Simulation summary

At the WC level, MgHgZn2Se4 in P-4m2 (remark: without LO-TO splitting) shows a highest zone-center phonon of 324 cm⁻¹.
According to GGA-PBEsol, lead metavanadate in C2/m (remark: without LO-TO splitting) has a highest zone-center phonon of 965 cm⁻¹.
According to PET-OMat-S (machine-learned potential), Au2SnInSb in P3m1 (remark: without LO-TO splitting) has a highest zone-center phonon of 129 cm⁻¹.
According to r²SCAN+D3(BJ), Hf3S2Se2Te2 in P3m1 (-2.25% biaxial strain in the (0001) plane) (remark: without LO-TO splitting) has a highest zone-center phonon of 309 cm⁻¹.
According to r²SCAN+D3(BJ), BeCdO2 in P-4m2 (remark: without LO-TO splitting) has a highest zone-center phonon of 723 cm⁻¹.
According to r²SCAN+D3(BJ), PtO2 in P-3m1 (on the lattice of NiO2) (remark: without LO-TO splitting) has a highest zone-center phonon of 627 cm⁻¹. When unstrained PtO2 (α, P-3m1) is measured, the highest zone-centre phonon is 560 cm⁻¹ (Eg, highest of Raman-active modes only, Raman scattering).
According to GGA-PBEsol, ScTaIr2 in Cmmm (remark: without LO-TO splitting) has a highest zone-center phonon of 279 cm⁻¹.
At the HSE level, PdNiSn4 in P4/mmm (at 6 GPa) (remark: without LO-TO splitting) shows a highest zone-center phonon of 198 cm⁻¹.
At the MACE-MPA-0 (machine-learned potential) level, NaH3N3C3O3Cl in R3m (remark: without LO-TO splitting) shows a highest zone-center phonon of 3152 cm⁻¹.
At the SevenNet-0 (machine-learned potential) level, TaTiW2 in Fm-3m (remark: without LO-TO splitting) shows a highest zone-center phonon of 185 cm⁻¹.
According to GGA-PBEsol, BaWF6 in Fm-3m (remark: without LO-TO splitting) has a highest zone-center phonon of 626 cm⁻¹.
At the GGA-PBEsol level, ordered SnYCuAs1.5P0.5 in Cm (remark: without LO-TO splitting) shows a highest zone-center phonon of 258 cm⁻¹.
According to r²SCAN, VCrIr3Mn3 in P-6m2 (+2% uniaxial strain along [11-20]) (remark: without LO-TO splitting) has a highest zone-center phonon of 277 cm⁻¹.
At the PET-OMAD-S (machine-learned potential) level, NaIn3P2Se2 in P-4m2 (remark: without LO-TO splitting) shows a highest zone-center phonon of 323 cm⁻¹.
At the r²SCAN level, ordered Hg0.4Zn0.6Se0.8Te0.2 in R3m (+1% biaxial strain in the (0001) plane) (remark: without LO-TO splitting) shows a highest zone-center phonon of 227 cm⁻¹.
According to r²SCAN+D3(BJ), vanadium disulfide in R3m (-3.6% uniaxial strain along [1-100]) (remark: without LO-TO splitting) has a highest zone-center phonon of 452 cm⁻¹. In the lab, unstrained VS2 (P-3m1) shows a highest zone-centre phonon of 390 cm⁻¹ (powder, 5 K, far-infrared absorption in a CsI pellet).